Simulation summary

Rb3LiCe2Se6 (C2/m); r2SCAN+rVV10; number of electrons in occupied 4p states per Rb atom 6.0; VBM-referenced center of mass of the occupied Rb 4p partial DOS -10.12 eV; number of electrons in occupied 5d states per Ce atom 2.1; number of electrons in occupied 4f states per Ce atom 1.0; VBM-referenced center of mass of the occupied Ce 4f partial DOS -0.38 eV; number of electrons in occupied 4p states per Se atom 4.8
monoclinic Co3P4O16 (P21/c); HSE06 hybrid DFT; calculated VBM–CBM gap 0.59 eV
Ca2Ga3Ge (Cm); r2SCAN meta-GGA; N(EF) 0.34 per eV per atom
KSF5 (Pnma); r2SCAN meta-GGA; electron DOS mass mde 1.4 m₀; CB effective density of states at room temperature 4.3e+19 per cm³; energy separation to the next conduction band 0.45 eV; mh* 13 m₀; hole density-of-states effective mass 15 m₀; 300 K effective density of valence-band states NV 1.4e+21 per cm³
tetragonal IrYbGe3 (I4mm); r2SCAN meta-GGA; number of electrons in occupied 4s states per Ge atom 1.4; Ge 4s-band center vs. EF (occupied states) -8.76 eV; number of electrons in occupied 4p states per Ge atom 2.6; Ge 4p-band center vs. EF (occupied states) -3.80 eV
triclinic Pt5Pd2B2 (P-1); r2SCAN meta-GGA; Drude plasma frequency 5.34 eV; Fermi-surface rms average of vF 5.31 ×10⁵ m/s; resistivity–mean free path product (ρλ) 10.2 ×10⁻¹⁶ Ω m²; lowest free-carrier plasma energy 4.92 eV; ħω_p (max) 5.80 eV; ρλ product along the best axis 9.15 ×10⁻¹⁶ Ω m²
hexagonal VTi2B6 (P6/mmm); r2SCAN meta-GGA; PDOS(EF) of titanium 3d orbitals per eV per atom of Ti 0.51; PDOS(EF) of vanadium 3d orbitals per eV per atom of V 1.07; PDOS(EF) of boron 2p orbitals per eV per atom of B 0.054
orthorhombic AgMg3Ca (Cmmm); r2SCAN meta-GGA; mean Ca Bader volume 17.1 Å³; mean Mg Bader volume 18.6 Å³; mean Ag Bader volume 49.6 Å³
La3InAl2 (P-3m1); r2SCAN meta-GGA; reflectance at 450 nm 66 %; reflectance at 550 nm 59 %; reflectance at 633 nm 57 %; reflectance at 650 nm 59 %
tetragonal Sn3AuIr4La2 (P-4m2); r2SCAN meta-GGA; N(EF) 0.52 per eV per atom
hexagonal LaSF (P63/mmc); r2SCAN + SOC; r2SCAN+SOC band gap 3.34 eV; vs observed: LaSF (P4/nmm): band gap 2.71 eV (powder, diffuse reflectance)
tetragonal SnCu2AgTe4 (I-42m); r2SCAN+rVV10; DOS at EF with SOC 0.46 per eV per atom